Computed values

* Hf6Nb2WIn3 in Cmmm: PET-OMat-S (machine-learned potential) VRH shear modulus G 49.46 GPa, VRH Young's modulus 129.4 GPa, polycrystalline Poisson's ratio ν (Hill average) 0.308, vL (polycrystal) 3.874 km s⁻¹, polycrystalline transverse sound velocity 2.042 km s⁻¹, Debye temperature from elastic constants 247.1 K
* orthorhombic SnGe₂Si₅ in Pmm2, no. 25, -2.4% biaxial strain in the (100) plane: GFN1-xTB (tight binding) (remark: without LO-TO splitting) maximum zone-center phonon frequency (no LO-TO splitting) 493 1/cm
* tetragonal PtZn₂ in I4/mmm, no. 139: PET-MAD-S 1.6 (machine-learned potential) average volume per atom 14.5 Å3/atom
* monoclinic Ag₂CdSnS₂Se₂ in C2, no. 5: DFT-r2SCAN average volume per atom 26.2 Å3/atom
* sinoite (Si₂N₂O): PET-OMat-S (machine-learned potential) average volume per atom 12.2 Å3/atom [experimental value: volume 11.82 Å³/atom (diffraction)]
* RbCeS2 in R-3m: DFT-r2SCAN total magnetic moment per atom 0.25 Bohr magnetons per atom
* orthorhombic Rb₂LiSb in Cmcm, no. 63: HSEsol highest zone-center phonon frequency of the computed cell 447.6 1/cm
* orthorhombic CoGe₂ in Cmce, no. 64, +1.8% shear strain between [001] and [100]: DFT-r2SCAN mean nearest-neighbour (NN) spacing 2.437 Å, distance from germanium to the closest atom in its first coordination shell 2.429 Å, longest Ge–X distance (X = first-shell neighbor) 2.985 Å
* trigonal CV₂ in P3̄m1, no. 164: TM (remark: doubtful: the cell isn't fully relaxed) density of states within about 0.4 eV of the Fermi energy 0.575 states/eV per atom
* triclinic In₂AlGaSe₆ in P1, no. 1: DFT-r2SCAN longest Al–X distance (X = first-shell neighbor) 2.449 Å
* triclinic Cu₂InScSe₃S in P1, no. 1: DFT-PBEsol calculated VBM–CBM gap 0.87 eV
* orthorhombic Ga₅BSb₆ in Pmm2, no. 25: r2SCAN+D3(BJ)-ATM calculated direct band gap 0.295 eV